First-principles data

- Nb4MnAlSi2 (I4/mcm), compare: mixture: DFT (PBEsol) volume calculated with the PBEsol functional 15.18 Å3/atom, E_f (PBEsol) -0.477 eV/atom, largest magnetic moment on any atom in GGA-PBEsol 1.99 μB
- Ba10Au3I17 (#11), compare: mixture: DFT (PBEsol) volume calculated with the PBEsol functional 38.88 Å3/atom, E_f (PBEsol) -1.614 eV/atom
- Ca3ZnO4 (#217), compare: mixture: DFT (PBEsol) volume calculated with the PBEsol functional 12.53 Å3/atom, E_f (PBEsol) -2.584 eV/atom
- Na3Pt (#194), compare: elements: DFT (PBEsol) volume calculated with the PBEsol functional 23.57 Å3/atom, E_f (PBEsol) 0.032 eV/atom
- LuScO2 (R-3m), compare: mixture: DFT (PBEsol) volume calculated with the PBEsol functional 15.58 Å3/atom, E_f (PBEsol) -2.963 eV/atom
- TaAu2 (#139), compare: mixture: DFT (PBEsol) volume calculated with the PBEsol functional 17.01 Å3/atom, E_f (PBEsol) -0.121 eV/atom
- Y4Te4I (#87), compare: mixture: DFT (PBEsol) volume calculated with the PBEsol functional 30.27 Å3/atom, E_f (PBEsol) -1.395 eV/atom
- Mn2InN (#194), compare: mixture: DFT (PBEsol) volume calculated with the PBEsol functional 12.31 Å3/atom, E_f (PBEsol) -0.159 eV/atom, largest magnetic moment on any atom in GGA-PBEsol 2.10 μB
- Lu2Hf3 (#63), compare: mixture: DFT (PBEsol) volume calculated with the PBEsol functional 23.63 Å3/atom, E_f (PBEsol) 0.026 eV/atom
- TaRu3C (#221), compare: mixture: DFT (PBEsol) volume calculated with the PBEsol functional 12.87 Å3/atom, E_f (PBEsol) -0.098 eV/atom
- V48Ga15BC16 (Pmm2), compare: mixture: DFT (PBEsol) volume calculated with the PBEsol functional 11.67 Å3/atom, E_f (PBEsol) -0.475 eV/atom
- anatase-type zirconia (#141), compare: structure: DFT (PBEsol) volume calculated with the PBEsol functional 14.19 Å3/atom, E_f (PBEsol) -3.470 eV/atom [experiment: ZrO2 (P21/c): volume 11.70 Å³/atom (diffraction); ZrO2 (phase not stated): formation enthalpy -1100.8 kJ/mol (298 K)]
- NiThN2 (I4/mcm), compare: mixture: DFT (PBEsol) volume calculated with the PBEsol functional 12.43 Å3/atom, E_f (PBEsol) -1.007 eV/atom
- Zr36Ni11N12Po (#25), compare: mixture: DFT (PBEsol) volume calculated with the PBEsol functional 15.98 Å3/atom, E_f (PBEsol) -1.032 eV/atom
- Pt3SnBi2 (#194), compare: mixture: DFT (PBEsol) volume calculated with the PBEsol functional 21.78 Å3/atom, E_f (PBEsol) -0.348 eV/atom
- ScCo2As (#225), compare: mixture: DFT (PBEsol) volume calculated with the PBEsol functional 12.75 Å3/atom, E_f (PBEsol) -0.452 eV/atom, largest magnetic moment on any atom in GGA-PBEsol 1.05 μB
- Sc4Hf2Ta4SnC8 (#10), compare: mixture: DFT (PBEsol) volume calculated with the PBEsol functional 13.87 Å3/atom, E_f (PBEsol) -0.775 eV/atom, largest magnetic moment on any atom in GGA-PBEsol 0.00 μB
- CaTi2Nb4N10 (#8), compare: mixture: DFT (PBEsol) volume calculated with the PBEsol functional 11.93 Å3/atom, E_f (PBEsol) -1.183 eV/atom
- zirconium sesquioxide (#115), compare: mixture: DFT (PBEsol) volume calculated with the PBEsol functional 11.05 Å3/atom, E_f (PBEsol) -3.233 eV/atom
- Fe7Co11 (#65), compare: mixture: DFT (PBEsol) volume calculated with the PBEsol functional 10.86 Å3/atom, E_f (PBEsol) 0.036 eV/atom, largest magnetic moment on any atom in GGA-PBEsol 2.70 μB
- HfNiAs (#160), compare: structure: DFT (PBEsol) volume calculated with the PBEsol functional 15.46 Å3/atom, E_f (PBEsol) -0.795 eV/atom
- NbV3O10 (#4), compare: mixture: DFT (PBEsol) volume calculated with the PBEsol functional 15.51 Å3/atom, E_f (PBEsol) -2.431 eV/atom
- L21 Fe2TiSi, compare: elements: DFT (PBEsol) volume calculated with the PBEsol functional 11.13 Å3/atom, E_f (PBEsol) -0.776 eV/atom
- MgGeV2O8 (#12), compare: mixture: DFT (PBEsol) volume calculated with the PBEsol functional 11.70 Å3/atom, E_f (PBEsol) -2.297 eV/atom